DFT results

Within DFT-HSE06, a (0001)-oriented surface of Ag3Zn3Al intermetallic in P63/m (11.1 Å thin film) (remark: doubtful) is found to have a density of states N(E) averaged over approximately EF ± 0.2 eV of 0.202 states/eV per atom.
Cd_{Sn} in strontium tin oxide Sr2SnO4 in Cmce (site fraction 1/4) was studied in PBE0, where its calculated widest gap in the density of states around EF equals 2.883 eV, its calculated HOMO-LUMO energy gap ΔEHL equals 1.216 eV, its net spin magnetization integrated over the cell equals 2 Bohr magnetons and its largest atomic spin magnetic moment equals 0.333 Bohr magnetons. As measured, undoped Sr2SnO4 (Cmce) has an optical gap of 4.6 eV (roughly, at an unstated temperature, by optical absorption).
Within rev-vdW-DF2, Zr6RhSn intermetallic in Pm-3 is found to have a density of states N(E) averaged over approximately EF ± 0.4 eV of 1.128 states/eV per atom.
Co2PdNiTe6 in R3 was studied in DFT-PBEsol, where its cell parameter a equals 6.750 Å and its c equals 15.80 Å.
Mg4Zn4S7Se in P3m1 was studied in DFT-r2SCAN, where its cell parameter a equals 3.926 Å and its c equals 25.78 Å.
Within DFT-HSE06, a (100)-oriented surface of LaSc2Rh9 intermetallic in C2/m (12.6 Å thin film) is found to have a calculated bandgap energy of 0.00 eV.
Within r2SCAN0, the zinc iridium fluoride ZnIrF6 in R-3 is found to have a calculated HOMO-LUMO energy gap ΔEHL of 3.350 eV and a largest atomic spin magnetic moment of 0.655 Bohr magnetons.
Within r2SCAN+SOC, Pb_{Si} in gamma-Nb5Si3 (site fraction 1/12) (remark: doubtful: the average over energy may be far from the value at the Fermi level itself, and can even change the other way) is found to have a density of states N(E) averaged over approximately EF ± 0.4 eV of 0.545 states/eV per atom.
Within DFT-r2SCAN, a (100)-oriented surface of hafnium vanadium germanide HfVGe in P4/nmm (7.3 Å thin film) is found to have a workfunction of 4.17 eV.
Within DFT (LDA), S_{O} (6-fold site) in calcium tin oxide Ca6SnO8 in Fm-3m (site fraction 1/16) (remark: doubtful: it includes the strain energy of another functional's geometry) is found to have a substitution energy of 4.11 eV.
Within DFT (LDA), the (110) surface of Zr2VN2 in C2/m (8.2 Å film) is found to have a calculated bandgap energy of 0.00 eV.
Neutral Cu_{Al} (site 1 of 2) in CoCu4Al2 intermetallic in I4mm (pure-element reservoirs, 35-atom supercell) was studied in MACE-MPA-0 (machine-learned potential), where its defect formation energy equals -0.42 eV.